| Formula | Symmetry | System | Method | Remark | Average volume per atom [Å^3/atom] | experimental value |
|---|---|---|---|---|---|---|
| Ta5In3 | Cmmm | - | PBEsol | - | 18.6 | - |
| Co2Ge | Pnma | -1.6% uniaxial strain along [010] | PBEsol | - | 11.0 | - |
| ScAl3B2N6 | P3m1 | at 10 GPa | PET-OMat-S (machine-learned potential) | - | 9.3 | - |
| Mg2VO3 | Immm | -1% uniaxial strain along [010] | PET-OMat-S+D3(BJ) (machine-learned potential) | - | 9.7 | - |
| CS2 | P-3m1 | - | r²SCAN+rVV10 | - | 14.2 | - |
| ScMnAu2 | P4/mmm | - | MS1 | not the ground state | 17.8 | - |
| Sc6WO12 | R-3 | -2.4% biaxial strain in the (0001) plane | r2SCAN | - | 11.1 | unstrained Sc6WO12 (R-3): volume = 11.66 Å³/atom (diffraction) |
| ordered Cd0.6Zn0.4S | I-4m2 | - | PET-OMAD-S (machine-learned potential) | - | 22.4 | - |
| RbAlPH | P63mc | - | HSE06 | - | 21.7 | - |
| C3H7NO2 | P-1 | - | PET-OMAD-S+D3(BJ) (machine-learned potential) | - | 8.8 | volume = 9.91 Å³/atom (diffraction) |
| Na4Y2ScInS8 | C2/m | - | PBEsol | - | 21.2 | - |
| KAlSe2 | I4/mcm | - | MACE-MPA-0 (machine-learned potential) | - | 27.1 | - |
| BaCa2ZnSi2O8 | P-3m1 | - | rigid-ion Morse (force field) | - | 12.5 | - |
| BaCaCu8Sb4 | C2/m | - | r2SCAN | - | 20.2 | - |
| MgMnCo2 | R-3m | - | PET-OMat-S (machine-learned potential) | - | 12.1 | - |
| FeMnPt3Ni | P4mm | at 6 GPa | PBEsol | not the ground state | 12.9 | - |
| Pb5Ge3O8 | I4mm | - | r2SCAN | - | 17.8 | - |
| PbH3Br | Cmc21 | - | r²SCAN+D3(BJ) | - | 19.3 | - |
| Ca2Pt2In | C2/c | +0.5% biaxial strain in the (100) plane | SevenNet-0 (machine-learned potential) | - | 23.5 | - |
| BaBi2S4 | Cmcm | - | r2SCAN | - | 27.6 | - |
| hexagonal Ni3Sn | - | - | r2SCAN | - | 12.6 | volume = 12.89 Å³/atom (diffraction) |
| Hf4Ru3Zn | P4/mmm | at 8 GPa | PBEsol | - | 16.1 | - |
| C8H20Cu2I2N4S4 | P-1 | at 2 GPa | r²SCAN+rVV10 | - | 10.8 | C8H20Cu2I2N4S4 (P-1) at ambient pressure: volume = 12.75 Å³/atom (296 K, diffraction) |
| Ag2AlSbSe4 | Cmme | - | PBEsol | - | 21.3 | - |